Ga2NP (space group P3m1), (11-20)-oriented surface, 5.3 Å film; DFT-r2SCAN; ionisation energy 5.60 eV
PtHg4 (space group Im-3m); DFT-PBE; lattice parameter a 6.372 Å [experiment: a = 6.186 Å (diffraction)]
stishovite (SiO2) (space group P42/mnm), (100)-oriented surface, 10.5 Å film; HSE06@PBE; ionisation energy 10.00 eV [experiment: SiO2 (amorphous): ionisation energy 9.4 eV]
rutile GeO2, (101)-oriented surface, 12.1 Å film; r²SCAN+D3(BJ)-ATM; CBM depth below vacuum 5.22 eV
MnSb (space group P63/mmc), (11-20) surface, 4.0 Å film; DFT-PBEsol; nearest-neighbor distance averaged over all atoms 2.596 Å; slab thickness between the outermost nuclei 2.748 Å; min. internuclear distance 2.596 Å
HfZr2TaS8, neutral S vacancy (site 2 of 4) in a sheet, 24-atom cell, from the pure elements; DFT-r2SCAN; formation energy 3.33 eV
PbCdSSe (space group R3m), (11-20)-oriented surface, 4.2 Å film; DFT-r2SCAN; CBM depth below vacuum 3.28 eV
MnS2 (space group Pa-3); DFT-PBEsol; lattice parameter a 5.435 Å; density 4.925 g/cm^3; nearest-neighbor distance averaged over all atoms 2.259 Å; min. internuclear distance 2.257 Å [experiment: MnS2 (hauerite, Pa-3): density 3.5 g/cm³ (specific gravity of mineral)]
Si2CGe (space group P3m1), neutral Ge vacancy, under +2% of biaxial strain in the (0001) plane (on the ordered crystal's own axes), 36-atom cell; DFT-PBEsol; average nearest-neighbor outward relaxation at the defect site 0.237 Å; largest atomic shift in the host crystal 0.454 Å
Zn4ZrSb2As2 (space group P4/mmm); DFT (LDA); DOS within ~0.4 eV of EF 0.302 states/eV per atom
Cs2GeCl6, film with its surfaces parallel to the (111) planes, about 11 Å thick; DFT-PBEsol; calculated lowest direct band-gap energy E_dir 2.274 eV
fluorite-type LuH2 (space group Fm-3m), neutral Lu interstitial, 24-atom cell, Lu-rich; r²SCAN+rVV10 (remark: doubtful: it includes the strain energy of another functional's geometry); formation energy 6.97 eV